According to r2SCAN+D3(BJ), C<sub>12</sub>H<sub>14</sub>N<sub>4</sub>O<sub>2</sub> in P2<sub>1</sub>/c has a volume of 9 A^3/atom. Measurements on it find a volume of 9.33 Å³/atom (288 K, diffraction).
At the SevenNet-0 (machine-learned potential) level, Pd<sub>3</sub>Si<sub>4</sub> in C2/m (+3% equibiaxial strain in (100)) shows a volume of 16 A^3/atom.
At the DFT-PBEsol level, Ti2MnFe in Fm-3m shows a volume of 13 A^3/atom.
At the DFT (LDA) level, Ni<sub>3</sub>Ru<sub>4</sub>Ir in P2/m shows a volume of 12 A^3/atom.
At the r2SCAN+D3(BJ) level, C<sub>7</sub>H<sub>5</sub>NO<sub>5</sub> in P-1 (+1.5% equibiaxial strain in (001)) shows a volume of 10 A^3/atom. When unstrained C7H5NO5 (P-1) is measured, the volume is 10.21 Å³/atom (298 K, diffraction).
According to rMS-RPBEl, ZnCoTi<sub>2</sub> in P4/mmm has a volume of 14 A^3/atom.
At the PBEsol+D3 level, Al<sub>2</sub>Ag<sub>2</sub>SeS<sub>3</sub> in C2 shows a volume of 21 A^3/atom.
At the DFT (r2SCAN) level, La5Zn2Sn in I4/mcm shows a volume of 31 A^3/atom. In the lab, it shows a volume of 31.06 Å³/atom (293 K, diffraction).
According to HSE06+D3, C<sub>14</sub>H<sub>18</sub>Cu<sub>2</sub>Cl<sub>4</sub>N<sub>2</sub> in C2/m has a volume of 11 A^3/atom.
According to DFT (r2SCAN), NbTaSrBa<sub>3</sub>O<sub>9</sub> in P3m1 (+1% equibiaxial strain in (0001)) has a volume of 16 A^3/atom.
At the DFT (r2SCAN) level, Sn<sub>4</sub>Ge<sub>7</sub>C<sub>5</sub> in Pm shows a volume of 19 A^3/atom.
At the GAM level, Bi<sub>2</sub>ScHf<sub>3</sub> in P-4m2 shows a volume of 24 A^3/atom.
At the PET-OMat-S (machine-learned potential) level, Y8AsP3Sb4 in I4/mmm shows a volume of 27 A^3/atom.
At the WC level, BaTeBr<sub>6</sub> in C2/m shows a volume of 33 A^3/atom.
At the DFT-PBEsol level, Ni<sub>4</sub>Co in I4/m shows a volume of 10 A^3/atom.
According to PET-OMAD-S (machine-learned potential), Cs2Cu2ZrTe4 in C2 has a volume of 33 A^3/atom.
According to hybrid DFT (HSE06), Co8Li3ZnGe4 in I4/mmm has a volume of 11 A^3/atom.
According to r2SCAN+D3(BJ), C4H5BrN2O in P-1 (at 4 GPa) has a volume of 9 A^3/atom. When C4H5BrN2O (P-1) at ambient pressure is measured, the volume is 11.53 Å³/atom (293 K, diffraction).
According to PET-OMat-S (machine-learned potential), Zn<sub>7</sub>Pt<sub>3</sub> in Amm2 has a volume of 15 A^3/atom.
At the DFT-PBEsol level, ZnPb<sub>2</sub>S<sub>2</sub>Se in Cmc2<sub>1</sub> (-1.5% equibiaxial strain in (001)) shows a volume of 27 A^3/atom.
At the hybrid DFT (HSE06) level, TaLaSrBaO<sub>6</sub> in Cm (+3% [001] uniaxial strain) shows a volume of 16 A^3/atom.
At the DFT (r2SCAN) level, Cu<sub>2</sub>MgCaP<sub>2</sub> in P-3m1 shows a volume of 17 A^3/atom.
According to r2SCAN+rVV10, Mn2FePd9 in P-3m1 has a volume of 14 A^3/atom.
According to MACE-MPA-0 (machine-learned potential), BaNiGe2 in Cmcm has a volume of 22 A^3/atom.
At the rev-vdW-DF2 level, PtSCl<sub>2</sub> in P-1 (-2.4% equibiaxial strain in (100)) shows a volume of 22 A^3/atom.
According to DFT (r2SCAN), La2PtNi in Pmc21 has a volume of 24 A^3/atom.
At the DFT (r2SCAN) level, SbAs<sub>3</sub>Te<sub>6</sub> in P2<sub>1</sub>/m (+1.2% equibiaxial strain in (001)) shows a volume of 33 A^3/atom.
At the DFT-PBEsol level, AuPAs in P2<sub>1</sub>3 shows a volume of 19 A^3/atom.
According to SevenNet-0 (machine-learned potential), Sn<sub>4</sub>S<sub>3</sub>Te in Amm2 (-0.8% equibiaxial strain in (100)) has a volume of 28 A^3/atom.
At the DFT (r2SCAN) level, SrBaGe<sub>4</sub> in P2/m shows a volume of 27 A^3/atom.
At the PET-OMat-S (machine-learned potential) level, V<sub>2</sub>HgCdO<sub>6</sub> in P1 (P1-ordered, unlike-pair fraction 50%) shows a volume of 20 A^3/atom.
At the hybrid DFT (HSE06) level, TaAu3 in Fm-3m shows a volume of 17 A^3/atom.